DFT results

[PET-OMat-S (machine-learned potential)] monoclinic ordered Hf₀.₂₅Zr₀.₅Ti₀.₂₅Si in Pm: isotropic shear modulus μ (Hill approximation) = 88.10 GPa, VRH Young's modulus = 219.2 GPa
[r²SCAN] auricupride (AuCu₃), +1% uniaxial deformation along [001]: D(E) averaged from about 0.2 eV below to about 0.2 eV above EF = 0.289 states/eV per atom, mean carrier speed at the Fermi energy = 8.980 10⁵ m/s, total energy per atom referenced to zero strain = 0.126 meV/atom, uniaxial stress (+ tensile, − compressive) = 0.777 GPa
[r²SCAN] monoclinic ordered MnGa₀.₆Al₀.₄ in C2/m, spin-paired calculation (remark: doubtful: it includes the strain energy of another functional's geometry): energy difference ΔE with respect to the ferromagnetically initialised state = 1078 meV per Mn atom
[PBE] cubic CoF₇Li₄ in F4̄3m (remark: doubtful): theoretical direct gap Eg,dir = 1.308 eV
[vdW-DF-C09] 1T-niobium ditelluride in P3̄m1, biaxially strained by -1.5% in the (0001) plane: volume per atom = 25.9 Å3/atom; vs expt.: unstrained NbTe2 (C2/m): volume 26.20 Å³/atom (diffraction)
[PBE+D3] trigonal BeCd₃Se₂Te₂ in P3m1: hole effective mass mh* harmonically averaged over directions = 0.194 m_e
[SevenNet-0 (machine-learned potential)] monoclinic Al₂CdSe₂Te₂ in C2, (001)-plane biaxial strain: +3%, cell clamped out of plane: total energy per atom referenced to zero strain = 10.30 meV/atom, average in-plane stress (tensile positive) = 1.694 GPa
[PBE] orthorhombic ordered Ta₀.₅Nb₀.₅P in Imm2, biaxially strained by -1% in the (001) plane: total energy per atom referenced to zero strain = 3.967 meV/atom, average in-plane stress (tensile positive) = -3.845 GPa
[PBE+D3(BJ)] trigonal ordered AlSe₀.₂₅S₀.₇₅ in P3m1, in the unit cell of Ga₄SeS₃: lowest zone-center optical phonon frequency (negative if imaginary) = 30.66 cm-1
[PBEsol] monoclinic ordered In₀.₈Al₀.₂P₀.₆Sb₀.₄ in Cm: volume per atom = 27.5 Å3/atom
[PET-OMat-S (machine-learned potential)] 4H-Si in P63/mmc: volume per atom = 20.4 Å3/atom; vs expt.: Si (Fd-3m): volume 20.02 Å³/atom (diffraction)
[MEAM (force field)] orthorhombic Fe₃Mn₂Ni₇ in Fmmm: volume per atom = 11.5 Å3/atom